Formula & Symmetry & Case & Theory & Remark & Result & observed \\
\hline
TiPd$_3$ & I4/mmm, No. 139 & (100) surface, 7.7 Å thin film & DFT-r2SCAN & - & electronic density of states near the Fermi level (within about 0.2 eV) 0.575 states/eV per atom & - \\
Li2CaHfF8 & I-4 & Se substituting for F (next to 1 Hf and 1 Li), 1 in 32 & DFT-r2SCAN & - & energy of substitution 7.06 eV & - \\
Sc3Pt2Ga3 & P-62m & (10-10) surface, 12.2 Å film & optB88-vdW & - & electronic density of states near the Fermi level (within about 0.2 eV) 0.548 states/eV per atom & - \\
Mg$_2$Nb$_2$O$_7$ & P$\bar{1}$, No. 2 & neutral magnesium-on-niobium antisite defect (6-fold site), relative to the pure elements, supercell of 44 atoms & mBEEF & doubtful: it includes the strain energy of another functional's geometry & formation energy 7.79 eV & - \\
InGa$_6$P$_5$As$_2$ & R3m, No. 160 & neutral missing phosphorus atom (site 1 of 5), 42-atom supercell & r2SCAN+D3(BJ) & doubtful: the moment doesn't fit the electron count, so bands are partly filled on this k-mesh & total magnetic moment per cell 0.875 μ_B; maximum local spin moment 0.096 μ_B & - \\
Sc3Ir2Ga3 & P31m & neutral Ir-on-Sc antisite, 24-atom cell & DFT-r2SCAN & - & electronic density of states near the Fermi level (within about 0.4 eV) 0.560 states/eV per atom & - \\
Pt$_3$Si & Pnma, No. 62 & - & DFT-r2SCAN & - & volume 14.8 A^3/atom & - \\
Ca3Ni7Si2 & R-3m & - & DFT-HSE06 & - & volume 14.8 A^3/atom & - \\
ZrTi$_2$SnS$_8$ & P3m1, No. 156 & selenium on the sulfur site (site 2 of 8), 1 in every 24 substituted & HSE06+D3(BJ) & - & theoretical largest gap near E$_F$ 1.101 eV; theoretical E$_{gap}$ (HOMO-LUMO) 1.101 eV & - \\
Cd$_2$HgSSe$_2$ & P3m1, No. 156 & arsenic on the selenium site (next to 1 Cd and 3 Hg), 1 in every 8 substituted & GAM & doubtful: the moment doesn't fit the electron count, so bands are partly filled on this k-mesh & total magnetic moment per cell 0.555 μ_B; maximum local spin moment 0.108 μ_B & - \\
RuS & P4/nmm & sheet, 2 layers & vdW-DF2 & - & electronic density of states near the Fermi level (within about 0.2 eV) 0.332 states/eV per atom & - \\
NbVMo$_2$ & Fm$\bar{3}$m, No. 225 & - & DFT-PBEsol & - & bulk modulus B 235 GPa & - \\
RhNiCuZn & F-43m & (110) surface, 4.1 Å film & DFT (LDA) & - & magnetic moment per atom 0.19 μ_B/atom & - \\
Hf$_2$Ge & I4/mcm, No. 140 & (100) surface, 13.1 Å thin film & optPBE-vdW & - & theoretical band gap E$_g$ 0.00 eV & bulk Hf2Ge (I4/mcm): band gap = 0 eV (metallic, no gap) \\
ZrCrB & P4/nmm, No. 129 & (001) surface, 6.7 Å thin film & rev-vdW-DF2 & - & E$_{vac}$ − E$_F$ 3.88 eV & - \\
AuCuSi & F$\bar{4}$3m, No. 216 & cobalt on the copper site, 1 in every 8 substituted & DFT-r2SCAN & - & electronic density of states near the Fermi level (within about 0.4 eV) 0.381 states/eV per atom & - \\
LaCu2Si2 & Fmmm & - & DFT-HSE06 & - & volume 17.2 A^3/atom & - \\
IrIn$_5$ & I4/mcm, No. 140 & neutral interstitial boron atom, supercell of 24 atoms, under iridium-rich conditions & SCAN & doubtful: it includes the strain energy of another functional's geometry & formation energy 1.85 eV & - \\
Ir$_5$Pt & P4/mmm, No. 123 & (101) surface, 10.6 Å thin film & r2SCAN+SOC & - & E$_{vac}$ − E$_F$ 5.09 eV & - \\
TiO2-II & Pbcn & La substituting for Ti, 1 in 8 & optB88-vdW & - & total magnetic moment per cell 0.998 μ_B; maximum local spin moment 0.259 μ_B & - \\
scandium sesquitelluride (Sc$_2$Te$_3$) & P2$_1$/m, No. 11 & (010) surface, 10.1 Å thin film & revTPSS & - & conduction band minimum below the vacuum level 4.46 eV & - \\
Mg$_2$FeO$_4$ & I4$_1$/amd, No. 141 & - & v2-sregTM & - & electronic density of states near the Fermi level (within about 0.4 eV) 0.391 states/eV per atom; spin polarization P close to the Fermi level 100 %; maximum local spin moment 3.287 μ_B & - \\
CsLiMgS2 & C2/m & - & evGW0@r2SCAN & - & theoretical largest gap near E$_F$ 4.999 eV; theoretical E$_{gap}$ (HOMO-LUMO) 4.999 eV & - \\
Mg$_2$Al$_2$S$_3$Te$_2$ & P$\bar{3}$m1, No. 164 & two-dimensional (2D) nanosheet, 2 ML & rVV10 & - & ionization energy 5.38 eV & - \\
YCu2As2 & P-3m1 & neutral As vacancy, 30-atom cell & DFT-PBEsol & - & electronic density of states near the Fermi level (within about 0.4 eV) 0.349 states/eV per atom & - \\
YPt$_3$As & I4mm, No. 107 & gold on the platinum site (8-fold site), 1 in every 15 substituted & DFT-PBEsol & - & electronic density of states near the Fermi level (within about 0.4 eV) 0.440 states/eV per atom & - \\
TaSnS$_4$ & C2/m, No. 12 & two-dimensional (2D) nanosheet, 5 ML & r2SCAN+D3(BJ) & - & electronic density of states near the Fermi level (within about 0.2 eV) 0.391 states/eV per atom & - \\
NaGaTe2 & I-42d & Bi substituting for Te, 1 in 16 & PET-OMat-S (machine-learned potential) & - & energy of substitution 1.72 eV & - \\
Ni$_2$Cu$_3$Al$_3$ & P$\bar{6}$2m, No. 189 & (10$\bar{1}$0) surface, 16.8 Å thin film & DFT-r2SCAN & - & mean NN distance 2.451 angstrom; vertical distance between the film's topmost and bottommost nuclei 15.51 angstrom; minimum interatomic distance 2.388 angstrom & - \\
distrontium divanadate (Sr$_2$V$_2$O$_7$) & C2/m, No. 12 & - & DFT-HSE06 & - & volume 16.5 A^3/atom & Sr2V2O7 (P41): volume = 14.50 Å³/atom (diffraction) \\
MgCdZn$_2$Se$_4$ & Pmm2, No. 25 & indium on the magnesium site, 1 in every 4 substituted & r2SCAN+SOC & doubtful: it includes the strain energy of another functional's geometry & energy of substitution 2.65 eV & - \\
ZrNbCAs & P$\bar{3}$m1, No. 164 & - & DFT-r2SCAN & - & unit cell dimension a 3.396 angstrom; cell length c 12.28 angstrom; mass density 7.342 g/cm³; mean NN distance 2.387 angstrom; minimum interatomic distance 2.257 angstrom & - \\